DFT results

Compound	Symmetry	System	Functional	Remark	Result	experimental value
AuCs₂Br₇	I4/mmm	(100) surface, 11.9 Å slab	HSE	-	calculated Eg^dir 2.077 eV	-
ordered Si₀.₅Sn₀.₅	P4₃22	(001) surface, slab thickness 5.9 Å, H-passivated	HSE	-	calculated Eg^dir 2.487 eV	-
4H-carborundum	P6₃mc	(10-10) surface, slab thickness 5.3 Å, H-passivated	HSE	-	calculated Eg^dir 4.263 eV	bulk SiC (3C, F-43m): smallest direct gap 6.0 eV (298 K)
tritin tetraoxide	Pbam	(100) surface, 10.9 Å slab	HSE	-	calculated Eg^dir 1.632 eV	-
double perovskite NbLa₂LiO₆	-	(010) surface, 8.6 Å slab	r²SCAN	-	calculated Eg^dir 3.733 eV	-
Mg₂SrP₂O₈	P-3	(10-11) surface, 7.8 Å slab	HSE12s	-	calculated Eg^dir 6.296 eV	-
ZrLa₂CaO₆	P2₁/c	(010) surface, 9.0 Å slab	r²SCAN	-	calculated Eg^dir 3.843 eV	-
ordered LiBa₀.₅Sr₀.₅Sb	P-3m1	(11-20) surface, 7.2 Å slab	HISS	-	calculated Eg^dir 1.429 eV	-
zinc tin trioxide	Pnc2	(010) surface, 3.9 Å slab	HISS	-	calculated Eg^dir 3.160 eV	bulk ZnSnO3 (R-3): band gap 3.7 eV (powder, optical absorption)
TcSrO₃	C2/m	(100) surface, 6.1 Å slab	r2SCAN+D3(BJ)-ATM	-	calculated Eg^dir 0.880 eV	-
ZnCd₂Se₃	P31m	(10-10) surface, 6.3 Å slab	GGA-PBEsol	-	calculated Eg^dir 1.958 eV	bulk ZnCd2Se3 (alloy, P63mc): band gap 1.99 eV (295 K, photoluminescence)
PbBa₂	Pnma	-	r2SCAN+rVV10	-	calculated Eg^dir 0.255 eV	-
RhBiSe	P213	(001) surface, 12.6 Å film	HSE	-	calculated Eg^dir 0.656 eV	-
vanadium trifluoride oxide	P2₁/c	free-standing 2D crystal, 1-layer-thick film	r²SCAN	-	calculated Eg^dir 3.882 eV	-
AuLaSrSTe₂	Cmcm	(010) surface, 7.2 Å slab	HSE	-	calculated Eg^dir 1.629 eV	-
In₃P₂As	C2	(100) surface, 12.6 Å slab	HSE	-	calculated Eg^dir 1.589 eV	-
Sn₂PbTe₃	Immm	(010) surface, 15.9 Å slab	HSE	-	calculated Eg^dir 0.816 eV	-
SnCdSCl₂	Cmcm	free-standing 2D crystal, 1-layer-thick film	HSE	-	calculated Eg^dir 3.930 eV	-
ordered GeS₀.₅Te₀.₅	P2₁/m	(010) surface, 6.0 Å slab	HISS	-	calculated Eg^dir 1.437 eV	-
Sc₂Se	Pnma	(100) surface, 3.6 Å slab	HSE12	doubtful	calculated Eg^dir 0.495 eV	-
ordered MoS₁.₂Se₀.₈	Cm	-	HISS	-	calculated Eg^dir 2.065 eV; hole effective mass mh* harmonically averaged over directions 0.717 m0	-
Ba3WO6	C2/m	(010) surface, 6.1 Å film	HSE	-	calculated Eg^dir 3.578 eV	-
Sn₂Pb₃SeTe₄	Imm2	(010) surface, 12.6 Å slab	HSE	-	calculated Eg^dir 1.136 eV	-
Pb4SnSSe4	C2/m	-	r2SCAN+SOC	doubtful: the gap is so narrow that the bands may be crossed or inverted	calculated Eg^dir 0.028 eV	-
ordered Cd₀.₇₅Hg₀.₂₅Se₀.₂₅Te₀.₇₅	Cm	(010) surface, 11.3 Å slab	HSE	-	calculated Eg^dir 1.652 eV	-
LaSrAsS	R3m	-	N12-SX	-	calculated Eg^dir 1.645 eV; hole effective mass mh* harmonically averaged over directions 0.541 m0	-
InCaBr₃	-	(010)-oriented film, ca. 14 Å thick, outermost indium exchanged for thallium	r²SCAN	-	calculated Eg^dir 3.452 eV	-
ordered Zr₀.₅Ti₀.₅O₂	I4₁md	(110) surface, 7.1 Å slab	HSEsol	-	calculated Eg^dir 4.274 eV	bulk Zr0.5Ti0.5O2 (alloy, Pbcn): band gap 3.65 eV (diffuse reflectance at room temperature)
InSbS4	P2/m	sheet, 1 layer	LDA	-	calculated Eg^dir 0.695 eV	-
Ag₃BrI₂	Imm2	-	TASK	-	calculated Eg^dir 2.737 eV	-
CaTiF6	C2/m	-	LDA	-	calculated Eg^dir 4.892 eV	-
ZnLiNaSe₂	C2/m	(010) surface, 6.1 Å slab	HSE12+SOC	-	calculated Eg^dir 2.329 eV	-